Calculations on Zr2NiCo3 (space group R-3m) with MACE-MPA-0 (machine-learned potential) yield a single-crystal elastic constant C44 of 52.35 GPa, a polycrystalline Poisson's ratio ν (Hill average) of 0.351, a longitudinal sound speed in the polycrystalline material of 5.478 km s⁻¹, a S-wave velocity of the polycrystalline material of 2.626 km s⁻¹ and a Debye temperature from elastic wave velocities of 366.0 K. Calculations on Hg3S2Te (space group I-4m2) with PBE yield a single-crystal elastic constant C44 of 15.55 GPa, a polycrystalline Poisson's ratio ν (Hill average) of 0.367, a longitudinal sound speed in the polycrystalline material of 2.875 km s⁻¹, a S-wave velocity of the polycrystalline material of 1.318 km s⁻¹ and a Debye temperature from elastic wave velocities of 142.3 K. Calculations on RuIrSi4 (space group R-3m) with PET-OMat-S (machine-learned potential) (remark: doubtful: it relaxed to a cell whose proportions differ from the given one's by over 8%) yield a single-crystal elastic constant C44 of 41.77 GPa. With PBEsol, we obtain for L12 ThRh3 a single-crystal elastic constant C44 of 96.59 GPa, a polycrystalline Poisson's ratio ν (Hill average) of 0.306, a longitudinal sound speed in the polycrystalline material of 4.832 km s⁻¹, a S-wave velocity of the polycrystalline material of 2.553 km s⁻¹ and a Debye temperature from elastic wave velocities of 331.4 K. With PBE, we obtain for L12 ScIr3 (space group Pm-3m) a single-crystal elastic constant C44 of 166.0 GPa, a polycrystalline Poisson's ratio ν (Hill average) of 0.299, a longitudinal sound speed in the polycrystalline material of 4.867 km s⁻¹, a S-wave velocity of the polycrystalline material of 2.606 km s⁻¹ and a Debye temperature from elastic wave velocities of 348.7 K. With MACE-MPA-0 (machine-learned potential), we obtain for SrInSn (space group P6_3/mmc) a single-crystal elastic constant C44 of 26.97 GPa, a polycrystalline Poisson's ratio ν (Hill average) of 0.235, a longitudinal sound speed in the polycrystalline material of 3.404 km s⁻¹, a S-wave velocity of the polycrystalline material of 2.004 km s⁻¹ and a Debye temperature from elastic wave velocities of 209.8 K. Calculations on GaB2AsSb2 (space group P3m1) with PET-OMat-S (machine-learned potential) yield a single-crystal elastic constant C44 of 34.93 GPa, a polycrystalline Poisson's ratio ν (Hill average) of 0.298, a Vickers hardness H_V from an empirical formula of 5.238 GPa, a longitudinal sound speed in the polycrystalline material of 4.609 km s⁻¹, a S-wave velocity of the polycrystalline material of 2.471 km s⁻¹ and a Debye temperature from elastic wave velocities of 302.9 K. With PET-OMat-S (machine-learned potential), we obtain for Al3AsSb2 (space group P3m1) a single-crystal elastic constant C44 of 25.47 GPa. With MACE-MPA-0 (machine-learned potential), we obtain for RuTiSi4 (space group R-3m) a single-crystal elastic constant C44 of 91.67 GPa. With PBE, we obtain for L12 NbRh3 a single-crystal elastic constant C44 of 182.2 GPa, a polycrystalline Poisson's ratio ν (Hill average) of 0.254, a longitudinal sound speed in the polycrystalline material of 6.322 km s⁻¹, a S-wave velocity of the polycrystalline material of 3.630 km s⁻¹ and a Debye temperature from elastic wave velocities of 489.9 K. Calculations on BAl2AsSb2 (space group P3m1) with PET-OMAD-S (machine-learned potential) yield a single-crystal elastic constant C44 of 30.20 GPa, a polycrystalline Poisson's ratio ν (Hill average) of 0.277, a Vickers hardness H_V from an empirical formula of 5.204 GPa, a longitudinal sound speed in the polycrystalline material of 4.938 km s⁻¹, a S-wave velocity of the polycrystalline material of 2.743 km s⁻¹ and a Debye temperature from elastic wave velocities of 319.1 K. Calculations on Cd4HgTe5 (space group I-4) with Stillinger-Weber (force field) yield a single-crystal elastic constant C44 of 22.24 GPa. In the lab, W (Im-3m) shows a C44 of 161 GPa (cubic, single crystal, 298 K, adiabatic), a Poisson's ratio of 0.28 (bcc), a longitudinal speed of sound of 5320 m/s (bcc), a transverse speed of sound of 2.88 km/s and a Debye temperature of 315 K (bcc, calorimetric). With WC, we obtain for α-tungsten a single-crystal elastic constant C44 of 149.6 GPa, a polycrystalline Poisson's ratio ν (Hill average) of 0.292, a longitudinal sound speed in the polycrystalline material of 5.228 km s⁻¹, a S-wave velocity of the polycrystalline material of 2.836 km s⁻¹ and a Debye temperature from elastic wave velocities of 375.6 K. Calculations on LuInGa2O6 (space group P-3m1) with SevenNet-l3i5 (machine-learned potential) yield a single-crystal elastic constant C44 of 94.55 GPa. With vdW-DF-cx, we obtain for LiMgPdSn (space group F-43m) a single-crystal elastic constant C44 of 63.96 GPa, a polycrystalline Poisson's ratio ν (Hill average) of 0.281, a longitudinal sound speed in the polycrystalline material of 4.512 km s⁻¹, a S-wave velocity of the polycrystalline material of 2.490 km s⁻¹ and a Debye temperature from elastic wave velocities of 320.3 K. With PET-OMat-S (machine-learned potential), we obtain for Nb2MoWFe8 (space group P3m1) a single-crystal elastic constant C44 of 79.28 GPa. With SevenNet-l3i5 (machine-learned potential), we obtain for W3CrO12 (space group P4/mmm) a single-crystal elastic constant C44 of 45.66 GPa, a polycrystalline Poisson's ratio ν (Hill average) of 0.255, a longitudinal sound speed in the polycrystalline material of 6.950 km s⁻¹, a S-wave velocity of the polycrystalline material of 3.984 km s⁻¹ and a Debye temperature from elastic wave velocities of 545.5 K. Calculations on In4TeSe2S (space group P3m1) with SevenNet-l3i5+D3(BJ) (machine-learned potential) yield a single-crystal elastic constant C44 of 7.29 GPa. With SevenNet-l3i5 (machine-learned potential), we obtain for Mg2Al5 (space group I4/mmm) a single-crystal elastic constant C44 of 7.84 GPa. With PET-OMat-S (machine-learned potential), we obtain for GeSi4C5 (space group I-4m2) a single-crystal elastic constant C44 of 216.1 GPa. With MACE-MPA-0 (machine-learned potential), we obtain for HfNiSi2 (space group P4/mmm) a single-crystal elastic constant C44 of 79.30 GPa. Calculations on PtRhCo2 (space group R-3m) with MACE-MPA-0 (machine-learned potential) yield a single-crystal elastic constant C44 of 99.91 GPa, a polycrystalline Poisson's ratio ν (Hill average) of 0.288, a longitudinal sound speed in the polycrystalline material of 5.404 km s⁻¹, a S-wave velocity of the polycrystalline material of 2.947 km s⁻¹ and a Debye temperature from elastic wave velocities of 412.4 K. Calculations on CdZn5STe5 (space group P3m1) with Stillinger-Weber (force field) yield a single-crystal elastic constant C44 of 21.43 GPa, a polycrystalline Poisson's ratio ν (Hill average) of 0.327, a longitudinal sound speed in the polycrystalline material of 3.957 km s⁻¹, a S-wave velocity of the polycrystalline material of 2.007 km s⁻¹ and a Debye temperature from elastic wave velocities of 221.7 K. Calculations on PbSi4CGe4 (space group R3m) with PET-MAD-S 1.6 (machine-learned potential) yield a single-crystal elastic constant C44 of 7.26 GPa and a polycrystalline Poisson's ratio ν (Hill average) of 0.328. With MACE-MPA-0 (machine-learned potential), we obtain for GaAlNSb (space group R3m) (remark: doubtful: it relaxed to a cell whose proportions differ from the given one's by over 8%) a single-crystal elastic constant C44 of 12.27 GPa. With MACE-MPA-0 (machine-learned potential), we obtain for HfZr2Nb2N5 (space group R3m) a single-crystal elastic constant C44 of 146.1 GPa, a polycrystalline Poisson's ratio ν (Hill average) of 0.331, a longitudinal sound speed in the polycrystalline material of 6.914 km s⁻¹, a S-wave velocity of the polycrystalline material of 3.478 km s⁻¹ and a Debye temperature from elastic wave velocities of 512.7 K. Calculations on Ti6GaAs (space group P-6m2) with SevenNet-l3i5 (machine-learned potential) yield a single-crystal elastic constant C44 of 34.36 GPa. With PET-OMAD-S (machine-learned potential), we obtain for Al3P2As (space group P-3m1) a single-crystal elastic constant C44 of 63.29 GPa, a polycrystalline Poisson's ratio ν (Hill average) of 0.291, a longitudinal sound speed in the polycrystalline material of 6.565 km s⁻¹, a S-wave velocity of the polycrystalline material of 3.561 km s⁻¹ and a Debye temperature from elastic wave velocities of 463.9 K. With PBEsol, we obtain for L12 ScPd3 (space group Pm-3m) a single-crystal elastic constant C44 of 97.18 GPa, a polycrystalline Poisson's ratio ν (Hill average) of 0.315, a longitudinal sound speed in the polycrystalline material of 5.179 km s⁻¹, a S-wave velocity of the polycrystalline material of 2.692 km s⁻¹ and a Debye temperature from elastic wave velocities of 360.9 K. Calculations on BaTiO2S (space group P4/mmm) with MACE-MPA-0+D3(BJ) (machine-learned potential) yield a single-crystal elastic constant C44 of 54.10 GPa, a polycrystalline Poisson's ratio ν (Hill average) of 0.266, a longitudinal sound speed in the polycrystalline material of 6.392 km s⁻¹, a S-wave velocity of the polycrystalline material of 3.610 km s⁻¹ and a Debye temperature from elastic wave velocities of 474.5 K. Calculations on PdZr3Ni2Si3 (space group P3m1) with SevenNet-0 (machine-learned potential) yield a single-crystal elastic constant C44 of 35.77 GPa, a polycrystalline Poisson's ratio ν (Hill average) of 0.428, a longitudinal sound speed in the polycrystalline material of 5.199 km s⁻¹, a S-wave velocity of the polycrystalline material of 1.844 km s⁻¹ and a Debye temperature from elastic wave velocities of 239.2 K. In experiments on RuAl (Pm-3m), the Poisson's ratio is 0.28 (polycrystal, experimental column of Table 8). Calculations on B2 ruthenium aluminide with AM05 yield a single-crystal elastic constant C44 of 142.9 GPa, a polycrystalline Poisson's ratio ν (Hill average) of 0.274, a longitudinal sound speed in the polycrystalline material of 6.868 km s⁻¹, a S-wave velocity of the polycrystalline material of 3.834 km s⁻¹ and a Debye temperature from elastic wave velocities of 538.3 K.